Calculated properties

Calculations on Pd2GeO6 (C2/m) with r²SCAN+rVV10 yield a lowest zone-center optical phonon frequency (negative if imaginary) of 132.5 cm⁻¹. Calculations on Ba2HfZrSi2O10 (P-1) with vdW-DF (remark: doubtful: the cell and its end members may not have kept one structure) yield a BaHfSiO5–BaZrSiO5 mixing energy (C2/c endmembers as reference) of -5.744 meV per atom. With r²SCAN, we obtain for PdKCsCl4 (Pmmm) (biaxial ε_∥ = -3%, (001) plane) a volume of 32 Å³/atom. Calculations on TiFr2Cl6 (Fm-3m) with optB86b-vdW yield a volume of 30 Å³/atom. With PBEsol, we obtain for Pt2Zr (Immm) (with the lattice vectors of NbPt2) a lowest zone-center optical phonon frequency (negative if imaginary) of 103.3 cm⁻¹. Calculations on Fe2Sr2OS2Cl2 (I4/mmm) (uniaxial strain ∥ [001]: +2%, transverse dimensions constant) with HSE06 yield a net magnetic moment μ of 0.9 μB/atom. Calculations on ZrNi2Si2 (I4/mmm) (-2.25% biaxial strain in the (110) plane) with r²SCAN (remark: without LO-TO splitting) yield a top zone-centre optical mode of 520 cm⁻¹. Calculations on Al7P4SbAs2 (P1) with PBEsol yield an average high-frequency dielectric constant of 9.337 and a zero-frequency electronic refractive index (directional average) of 3.056. With r²SCAN, we obtain for BaGeAs2O8 (C2/m) a largest Ge–ligand distance in the first coordination shell of 1.899 Å. Calculations on MnGa (Cmcm) with PBEsol yield a net magnetic moment μ of 1.2 μB/atom. With r²SCAN+rVV10, we obtain for Sn2Ge2Se3Te (Pm) an enthalpy of formation of -0.3 eV per atom. Calculations on AlGa2PSb2 (P3m1) with PBEsol yield a B_0 of 61 GPa. With optB88-vdW, we obtain for InBiS3 (Cmc21) a volume of 28 Å³/atom. With r²SCAN, we obtain for KSe8 (I-4m2) (remark: doubtful: it relaxed to a cell whose proportions differ from the given one's by over 8%) a lowest zone-center optical phonon frequency (negative if imaginary) of -108.8 cm⁻¹. Calculations on Ni8V3Nb (Immm) (+1% biaxial strain parallel to (001), zero out-of-plane strain) with r²SCAN yield a mean nearest-neighbor separation of 2.453 Å, a shortest Nb–neighbor distance in the first coordination shell of 2.512 Å and a largest Nb–ligand distance in the first coordination shell of 2.624 Å. Calculations on PbLaO2Cl (I4mm) with HSE06 yield an enthalpy of formation of -2.4 eV per atom. Calculations on TaMgN2 (R-3m) with PET-OMat-S (machine-learned potential) yield an enthalpy of formation of -1.1 eV per atom. Calculations on half-Heusler HfPtGe (F-43m) (+2.4% uniaxial strain along [001]) with HSE06 (remark: without LO-TO splitting) yield a top zone-centre optical mode of 187 cm⁻¹. With PBEsol+DMFT, we obtain for RhAgSe2 (R-3m) a maximum PM-phase persistent d-shell moment of 0.000 μ_B, a largest instantaneous d-shell moment m_inst of 1.169 μ_B and a quasiparticle mass enhancement of 1.038. Calculations on β-NaFeO2-type MgSiN2 (biaxial ε_∥ = -0.8%, (001) plane) with r²SCAN yield an a of 5.230 Å, a unit cell dimension b of 6.402 Å, a c-axis lattice parameter of 5.007 Å, a mass density of 3.186 g/cm3, a mean nearest-neighbor separation of 1.816 Å and a shortest Si–neighbor distance in the first coordination shell of 1.729 Å. Measurements on MgSiN2 (Pna21) find a = 5.271, b = 6.469, c = 4.984 Å (10 K, time-of-flight neutron powder diffraction, on the paper's own axes). Measurements on unstrained MgSiN2 (Pna21) find a density of 3.12 g/cm³ (X-ray density, X-ray powder diffraction). With PET-OMat-S (machine-learned potential), we obtain for NbHf3CN3 (P3m1) a volume of 12 Å³/atom. Calculations on Be2STe (I-42d) (biaxial ε_∥ = +3.6%, (001) plane) with PET-OMat-S (machine-learned potential) yield a volume of 19 Å³/atom. With PBEsol, we obtain for Cu2RhTa (I-4m2) an electronic DOS in a window of about ±0.2 eV centered on the Fermi energy of 0.568 states/eV per atom, an average Fermi velocity of 2.163 10⁵ m/s, a Voigt–Reuss–Hill shear modulus of 60.04 GPa, a modulus of elasticity (Hill average) of 165.5 GPa, a C11 of 255.3 GPa and a C12 of 233.0 GPa. Calculations on Ba2SeH2 (P-3m1) (at 8 GPa) with PBEsol yield a computed minimum direct energy gap of 1.608 eV.